Compound & Space group & Case & Method & Remark & Result & experiment \\
\hline
Ba2SeH2 & I4/mmm & - & MACE-MPA-0 (machine-learned potential) & - & shear modulus (Hill average) 19.29 GPa; Young's modulus (Hill average) 49.23 GPa; elastic constant C11 75.85 GPa; elastic constant C12 12.23 GPa; elastic constant C13 20.58 GPa; elastic constant C33 71.52 GPa & - \\
BaEu4La & P4/mmm & - & DFT-PBEsol & - & formation energy 0.0 eV/atom & - \\
PdSe2 & P21/c & -1% biaxial strain in the (001) plane & r²SCAN+rVV10 & - & lowest optical phonon at the zone centre (negative if imaginary) 79.52 cm⁻¹ & - \\
KNaZn3O4 & Cm & - & DFT-PBEsol & doubtful & static dielectric constant 11 & - \\
Ba3SrO4 & Pm-3m & under +4.5% shear between [110] and [001] & DFT (LDA) & - & energy relative to the unstrained cell 4.745 meV/atom; shear stress 1.747 GPa & - \\
Ta2WN3 & R32 & - & DFT-PBEsol & - & bulk modulus 379 GPa & - \\
Y3PdZn2 & P-3m1 & - & DFT-r2SCAN & - & lattice constant a 4.994 Å; lattice constant c 6.152 Å; density 6.296 g/cm³; mean distance to the nearest neighbour 3.031 Å & - \\
Mg4CoNiO6 & C2/m & - & DFT-HSE06 & - & formation energy -2.4 eV/atom & - \\
ZnPSe & Pmn2_1 & - & MACE-MPA-0 (machine-learned potential) & - & shear modulus (Hill average) 18.63 GPa; Young's modulus (Hill average) 49.53 GPa; Poisson's ratio (Hill average) 0.330; longitudinal speed of sound in a polycrystal 3.931 km/s; transverse speed of sound in a polycrystal 1.982 km/s; elastic Debye temperature 241.9 K & - \\
W2Nb & Cmmm & - & DFT (LDA) & - & density of states within about 0.2 eV of the Fermi level 0.446 states/eV per atom & - \\
HfS2 & R-3m & uniaxially strained by -0.5% along [0001] & revTPSS & - & calculated smallest direct gap 2.084 eV & - \\
KRb2Cu3As2 & R-3m & - & HISS & - & calculated band gap 2.3 eV & - \\
TiMoCN & P4mm & - & HSEsol+SOC & - & calculated band gap 0.0 eV & - \\
NaCaLuH6 & P-6 & at 2.5 GPa & DFT-HSE06 & - & change in volume -4.441 % & - \\
MgGa2Se2Te2 & P1 & - & DFT-r2SCAN & - & lattice constant a 5.965 Å; lattice constant b 6.034 Å; lattice constant c 6.982 Å; density 4.697 g/cm³; mean distance to the nearest neighbour 2.511 Å & - \\
Ni4HgSb & C2/m & - & MACE-MPA-0 (machine-learned potential) & - & bulk modulus 133 GPa & - \\
Sc2TiSe4 & Cmmm & fixed Sc2HfSe4 cell & DFT-PBEsol & - & mean distance to the nearest neighbour 2.640 Å; mean distance from the Ti site to its 6 nearest neighbours 2.636 Å & - \\
Ni2In & Fd-3m & - & DFT-HSE06 & - & volume 14 Å³/atom & Ni2In (P63/mmc): volume = 12.97 Å³/atom (diffraction) \\
In6PSb5 & C222 & at 0.5 GPa & DFT-HSE06 & - & calculated smallest direct gap 0.405 eV & - \\
BaCdSnO4 & Pmc21 & - & DFT-PBEsol & - & transverse speed of sound in a polycrystal 2.453 km/s; elastic Debye temperature 328.9 K & - \\
AlGa3C2O2 & Fmm2 & - & DFT-r2SCAN & - & highest zone-centre vibration of the computed cell 782.0 cm⁻¹; energy of mixing from Al2CO and Ga2CO in the P-4m2 structure -11.99 meV/atom & - \\
Fr4Na4Te3Se & I4mm & +3% uniaxial strain along [110], other dimensions held & DFT-HSE06 & - & calculated band gap 2.3 eV & - \\
Sr2CaSbBrCl2 & P4/mmm & - & PBEsol+D3 & - & mean electron effective mass 0.33 m_e & - \\
Al4Sn & I4/m & - & MACE-MPA-0 (machine-learned potential) & - & elastic constant C44 23.07 GPa; Poisson's ratio (Hill average) 0.374; longitudinal speed of sound in a polycrystal 4.563 km/s; transverse speed of sound in a polycrystal 2.044 km/s; elastic Debye temperature 259.9 K & - \\
Al5As4Sb & R3m & - & DFT-PBEsol & - & volume 24 Å³/atom & - \\
CaMo2O5 & P2_1/m & (100) in-plane biaxial strain of -1.5% & DFT-PBEsol & doubtful: it relaxed to a cell whose proportions differ from the given one's by over 8% & volume 13 Å³/atom & - \\
SnGe3C2 & Cm & at 8 GPa & DFT-HSE06 & - & density of states within about 0.2 eV of the Fermi level 0.230 states/eV per atom & - \\
LiAg2SbS4 & I-4 & uniaxially strained by +1% along [110] & SOGGA11 & - & volume 26 Å³/atom & - \\
Ba2ZnWO6 & Fm-3m & - & DFT-PBEsol & doubtful & hole mass (harmonic mean over directions) 0.819 m_e & - \\
Na2ClI & I-42d & - & DFT-r2SCAN & - & volume 36 Å³/atom & - \\
Mo2Ru3Ni & P-6m2 & - & RPA@r²SCAN & doubtful: it includes the strain energy of another functional's geometry & formation energy 0.1 eV/atom & - \\
AuSnBi & P3m1 & - & DFT-HSE06 & - & bulk modulus 39 GPa & - \\